Simulation summary

Within MACE-MPA-0+D3(BJ) (machine-learned potential), trigonal BiPTe2 in P3m1, #156 (constrained to the BiAsTe2 lattice) is found to have a compression modulus of 36 GPa.
orthorhombic Al4PAs3 in Amm2, #38 was studied in mBJ, where its hole effective mass mh* harmonically averaged over directions equals 0.329 m0.
Within DFT (PBE), wurtzite AlAs in P63mc (on the lattice of GaAs) is found to have a hole effective mass mh* harmonically averaged over directions of 0.293 m0.
monoclinic RuCoIr2Si8 in P2/m, #10 was studied in DFT (PBE), where its smallest first-neighbour distance of ruthenium equals 2.414 angstrom and its maximum first-shell bond length around ruthenium equals 2.503 angstrom.
Within PBE0@PBE, Sn2AlTaO6 in P4/mmm is found to have a computed minimum direct energy gap of 2.922 eV.
Within PBEsol+D3, LiGaS2 in R3m (remark: without LO-TO splitting) is found to have an ω_max(Γ) of 476 cm⁻¹.
ordered inverse spinel Mg2TiO4 was studied in DFT (PBE), where its electron band mass equals 4.18 m0.
tetragonal Ga2AsBi in P-4m2, #115 (-1.5% biaxial strain parallel to (110)) was studied in AM05, where its V/N equals 27.3 A^3/atom.
Within rev-vdW-DF2, rhombohedral Sc2SeTe2 in R-3m, #166 is found to have a V/N of 26.9 A^3/atom.
tetragonal Sr4As2O in I4/mmm, #139 (uniaxial strain ε = -1.5% along [110]) was studied in DFT (PBEsol), where its average Poisson strain equals 0.375 %.
trigonal Ga5Al3S8 in P3m1, #156 (constrained to the Ga5Al3Se8 lattice) was studied in PBE+D3(BJ), where its electron band mass equals 0.25 m0.
Within MACE-MPA-0 (machine-learned potential), rhombohedral Ti3Mo3Co7 in R3m, #160 is found to have a modulus of rigidity (Hill average) of 70.90 GPa, a modulus of elasticity (Hill average) of 189.7 GPa, an elastic stiffness coefficient c11 of 302.9 GPa, an elastic stiffness coefficient c12 of 152.5 GPa, an elastic stiffness coefficient c13 of 133.5 GPa and an elastic stiffness coefficient c33 of 310.1 GPa.
rhombohedral KAsF6 (uniaxial strain ε = +1.5% along [11-20]) was studied in DFT (PBE), where its length of lattice vector c equals 7.390 angstrom, its ρ equals 3.053 g/cm³, its mean nearest-neighbour (NN) spacing equals 1.918 angstrom, its smallest first-neighbour distance of fluorine equals 1.776 angstrom, its maximum first-shell bond length around fluorine equals 1.777 angstrom and its average Poisson strain equals -0.454 %. In experiments on unstrained KAsF6 (R-3), a = 7.348, c = 7.274 Å (291 K, diffraction).
Within optB88-vdW, orthorhombic Pt10In2CS in Pmmm, #47 (remark: doubtful: it includes the strain energy of another functional's geometry) is found to have a ΔEf of 0.04 eV atom⁻¹.
β-NaS in P6_3/mmc, #194 was studied in DFT-LDA (remark: doubtful: it includes the strain energy of another functional's geometry), where its relative total energy (P-62m phase taken as zero) equals 1.06 meV/atom.
wurtzite AlN in P63mc (+3% uniaxial strain along [11-20]) was studied in DFT (PBE), where its mean electronic dielectric constant ε∞ equals 4.509 and its long-wavelength index of refraction (isotropic average) equals 2.123. In experiments on unstrained AlN (P63mc), the electronic permittivity is 4.6. In experiments on unstrained AlN (wurtzite, P63mc), the refractive index is 2.25 (at 400 nm).
Within DFT-LDA, an isolated sheet of BiSbTe3 is found to have an ionisation energy of 5.32 eV.
Co2C in Pnnm (+4.5% shear strain between [001] and [010]) was studied in LAK, where its computed electronic band gap equals 0.00 eV.
tetragonal CaMnPb in P4/nmm, #129 was studied in PET-OMat-S (machine-learned potential) (remark: not the ground state; without LO-TO splitting), where its ω_max(Γ) equals 182 cm⁻¹.
Within GW (G₀W₀@PBEsol), rutile TiO2 in P42/mnm (+2% uniaxial strain along [100], other dimensions held) (remark: doubtful: the step to a band edge, which was taken from another method's bands, may not hold here) is found to have a computed electronic band gap of 3.23 eV. Experiment gives unstrained TiO2 (rutile, P42/mnm) a band gap of 3.1 eV (bulk).
Within r2SCAN meta-GGA, monoclinic SrCaHg4Bi4 in P2/m, #10 (remark: doubtful) is found to have an electronic density of states near the Fermi level (within about 0.2 eV) of 0.333 states/eV per atom.
Within DFT (PBE), hexagonal RhCo4Ag in P-6, #174 is found to have a magnetic moment per atom of 1.30 μ_B/atom.
trigonal WMoSeTe3 in P3m1, #156 (-0.75% biaxial strain parallel to (0001)) was studied in rev-vdW-DF2, where its minimum optical phonon frequency ω_min at the Γ point (imaginary modes negative) equals 24.71 cm⁻¹.
Within non-SCC DFTB (tight binding), w-BN in P63mc (+2% uniaxial strain along [0001], other dimensions held) is found to have a strain-induced change in total energy of 5.072 meV/atom and a uniaxial stress (tension positive) of 12.16 GPa.